Simulation summary

Q: What does revTPSS give for Ta<sub>2</sub>VB<sub>6</sub> (R-3m)?
A: The density of states within about 0.4 eV of the Fermi energy is 0.387 states/eV per atom.

Task: estimate the GGA-PBEsol result for RbNa<sub>5</sub> (P-3m1).
Answer: density of states within about 0.4 eV of the Fermi energy 0.543 states/eV per atom, highest Γ-point phonon frequency of the simulation cell 116.5 cm⁻¹ and ΔE<sub>mix</sub> vs. Im-3m Rb and Im-3m Na 30.06 meV per atom

Task: estimate the GGA-PBE result for nickel diselenide (Pa-3).
Answer: density of states within about 0.4 eV of the Fermi energy 0.669 states/eV per atom

Q: What does RPBE give for In<sub>3</sub>Sn (I4/mmm) (remark: doubtful: the k-mesh, or the interpolation on it, may be too coarse)?
A: The density of states within about 0.4 eV of the Fermi energy is 0.461 states/eV per atom.

Task: estimate the SCAN result for AlB2-type ZrB2 (P6/mmm).
Answer: density of states within about 0.4 eV of the Fermi energy 0.090 states/eV per atom

Task: estimate the r²SCAN result for ordered K<sub>0.5</sub>Na<sub>0.5</sub> (Pm-3m).
Answer: density of states within about 0.4 eV of the Fermi energy 0.559 states/eV per atom

Q: What does GGA-PBEsol give for Ir3Pt (Pm-3m)?
A: The density of states within about 0.4 eV of the Fermi energy is 1.213 states/eV per atom, the arithmetic mean of the Voigt and Reuss shear moduli is 191.1 GPa, the polycrystalline Young's modulus (Hill) is 487.5 GPa, the highest Γ-point phonon frequency of the simulation cell is 196.7 cm⁻¹, the ΔE<sub>mix</sub> vs. Fm-3m Pt and Fm-3m Ir is 91.28 meV per atom and the Poisson's ratio from the Hill-averaged bulk and shear moduli is 0.276.

Q: What does LDA give for MgAgBi (F-43m)?
A: The density of states within about 0.4 eV of the Fermi energy is 0.224 states/eV per atom.

Q: What does GGA-PBE give for AlCu (P4/mmm)?
A: The density of states within about 0.4 eV of the Fermi energy is 0.309 states/eV per atom.

Task: estimate the GGA-PBE result for B2 TaW.
Answer: density of states within about 0.4 eV of the Fermi energy 0.717 states/eV per atom and ΔE<sub>mix</sub> vs. Im-3m W and Im-3m Ta -95.50 meV per atom

Q: What does GGA-PBEsol give for TaMo (P4/mmm) (periodic 3/3 multilayer)?
A: The density of states within about 0.4 eV of the Fermi energy is 0.655 states/eV per atom, the Drude plasma energy ħω_p averaged over directions is 6.876 eV, the basal-plane Drude plasma energy ħω_p is 7.357 eV, the c-axis unscreened plasma energy is 5.796 eV, the mean ρ<sub>0</sub> × λ over crystal directions is 7.747 10⁻¹⁶ Ω m² and the in-plane ρλ product is 6.776 10⁻¹⁶ Ω m².

Experimentally, TaC (Fm-3m) has a plasma energy of 7.9 eV (fit to optical phase data).
Q: What does WC give for rock-salt TaC (Fm-3m)?
A: The density of states within about 0.4 eV of the Fermi energy is 0.311 states/eV per atom, the Drude plasma energy ħω_p averaged over directions is 8.273 eV and the mean ρ<sub>0</sub> × λ over crystal directions is 6.963 10⁻¹⁶ Ω m².

Task: estimate the GGA-PBEsol result for ZrCo2Si2 (Fmmm).
Answer: density of states within about 0.4 eV of the Fermi energy 0.572 states/eV per atom, arithmetic mean of the Voigt and Reuss shear moduli 117.8 GPa, polycrystalline Young's modulus (Hill) 295.6 GPa, highest Γ-point phonon frequency of the simulation cell 514.5 cm⁻¹, Poisson's ratio from the Hill-averaged bulk and shear moduli 0.254 and isotropic aggregate V<sub>P</sub> 7.304 km/s

Task: estimate the GGA-PBEsol result for Li<sub>3</sub>Cu (Pm-3m).
Answer: density of states within about 0.4 eV of the Fermi energy 0.376 states/eV per atom, arithmetic mean of the Voigt and Reuss shear moduli 12.36 GPa, polycrystalline Young's modulus (Hill) 32.33 GPa, highest Γ-point phonon frequency of the simulation cell 429.1 cm⁻¹, ΔE<sub>mix</sub> vs. Fm-3m Li and Fm-3m Cu 66.96 meV per atom and Poisson's ratio from the Hill-averaged bulk and shear moduli 0.308

Experimentally, Sn (Fd-3m) has a C11 of 69 GPa (gray tin, 300 K), a C12 of 33 GPa (inelastic neutron scattering data) and a C44 of 36.2 GPa (inelastic neutron scattering). Experimentally, Sn (I41/amd) has a shear modulus of 20 GPa and a Young's modulus of 44.3 GPa (298 K, commercially pure).
Q: What does GGA-PBEsol give for alpha-tin (Fd-3m)?
A: The density of states within about 0.4 eV of the Fermi energy is 0.089 states/eV per atom, the arithmetic mean of the Voigt and Reuss shear moduli is 21.54 GPa, the polycrystalline Young's modulus (Hill) is 55.12 GPa, the C<sub>11</sub> is 62.01 GPa, the C<sub>12</sub> is 31.37 GPa and the C<sub>44</sub> is 27.07 GPa.

Q: What does MS2 give for AlB2-type yttrium diboride?
A: The density of states within about 0.4 eV of the Fermi energy is 0.303 states/eV per atom.

Task: estimate the GGA-PBEsol result for ordered Ta<sub>0.5</sub>Nb<sub>0.5</sub>C (P4/mmm) (remark: doubtful).
Answer: density of states within about 0.4 eV of the Fermi energy 0.330 states/eV per atom

Task: estimate the GGA-PBEsol result for ZrTa<sub>2</sub>B<sub>6</sub> (R-3m).
Answer: density of states within about 0.4 eV of the Fermi energy 0.240 states/eV per atom, arithmetic mean of the Voigt and Reuss shear moduli 227.5 GPa, polycrystalline Young's modulus (Hill) 543.5 GPa, highest Γ-point phonon frequency of the simulation cell 803.8 cm⁻¹, Poisson's ratio from the Hill-averaged bulk and shear moduli 0.195 and isotropic aggregate V<sub>P</sub> 7.658 km/s

Task: estimate the GGA-PBEsol result for CuRh<sub>3</sub> (Pm-3m) (remark: doubtful).
Answer: density of states within about 0.4 eV of the Fermi energy 1.489 states/eV per atom

Q: What does LAK give for B2 YTl?
A: The density of states within about 0.4 eV of the Fermi energy is 0.575 states/eV per atom.

Q: What does WC give for cubic zirconium carbide?
A: The density of states within about 0.4 eV of the Fermi energy is 0.151 states/eV per atom.

Q: What does GGA-PBEsol give for Lu<sub>2</sub>HfB<sub>6</sub> (R-3m)?
A: The density of states within about 0.4 eV of the Fermi energy is 0.233 states/eV per atom, the mixing energy relative to LuB<sub>2</sub> and HfB<sub>2</sub> in the P6/mmm structure is 1.568 meV per atom, the arithmetic mean of the Voigt and Reuss shear moduli is 210.9 GPa, the polycrystalline Young's modulus (Hill) is 475.9 GPa, the highest Γ-point phonon frequency of the simulation cell is 762.5 cm⁻¹ and the Poisson's ratio from the Hill-averaged bulk and shear moduli is 0.128.

Task: estimate the r²SCAN result for CsCl-type rhodium aluminide.
Answer: density of states within about 0.4 eV of the Fermi energy 0.265 states/eV per atom, Drude plasma energy ħω_p averaged over directions 4.988 eV and mean ρ<sub>0</sub> × λ over crystal directions 17.31 10⁻¹⁶ Ω m²

Task: estimate the GGA-PBEsol result for HfScB<sub>4</sub> (Pmmm).
Answer: density of states within about 0.4 eV of the Fermi energy 0.197 states/eV per atom, arithmetic mean of the Voigt and Reuss shear moduli 234.2 GPa, polycrystalline Young's modulus (Hill) 526.2 GPa, highest Γ-point phonon frequency of the simulation cell 827.3 cm⁻¹, mixing energy relative to HfB<sub>2</sub> and ScB<sub>2</sub> in the P6/mmm structure -16.99 meV per atom and Poisson's ratio from the Hill-averaged bulk and shear moduli 0.124

Task: estimate the GGA-PBE result for Co<sub>2</sub>RhAl<sub>3</sub> (P-3m1) (remark: doubtful).
Answer: density of states within about 0.4 eV of the Fermi energy 0.410 states/eV per atom

Task: estimate the RPBE result for IrRhAl<sub>2</sub> (P4/mmm) (periodic 2/2 multilayer) (remark: doubtful).
Answer: density of states within about 0.4 eV of the Fermi energy 0.285 states/eV per atom

Q: What does GGA-PBE give for Zr<sub>2</sub>VB<sub>6</sub> (R-3m)?
A: The density of states within about 0.4 eV of the Fermi energy is 0.277 states/eV per atom and the mixing energy relative to ZrB<sub>2</sub> and VB<sub>2</sub> in the P6/mmm structure is 79.26 meV per atom.

Q: What does LDA give for SrHg (Pm-3m)?
A: The density of states within about 0.4 eV of the Fermi energy is 0.626 states/eV per atom.

Q: What does GGA-PBEsol give for Sc<sub>4</sub>AgRh<sub>3</sub> (Im-3m)?
A: The density of states within about 0.4 eV of the Fermi energy is 0.606 states/eV per atom, the arithmetic mean of the Voigt and Reuss shear moduli is 34.67 GPa, the polycrystalline Young's modulus (Hill) is 95.90 GPa, the highest Γ-point phonon frequency of the simulation cell is 277.7 cm⁻¹, the mixing energy relative to ScRh and ScAg in the Pm-3m structure is 44.00 meV per atom and the Poisson's ratio from the Hill-averaged bulk and shear moduli is 0.383.

Task: estimate the LDA result for rock-salt YS (Fm-3m).
Answer: density of states within about 0.4 eV of the Fermi energy 0.404 states/eV per atom

Q: What does rSCAN give for Ni<sub>3</sub>OsAl<sub>4</sub> (Im-3m)?
A: The density of states within about 0.4 eV of the Fermi energy is 0.378 states/eV per atom and the mixing energy relative to OsAl and NiAl in the Pm-3m structure is -22.13 meV per atom.

Q: What does GGA-PBE give for B2 ruthenium aluminide?
A: The density of states within about 0.4 eV of the Fermi energy is 0.756 states/eV per atom.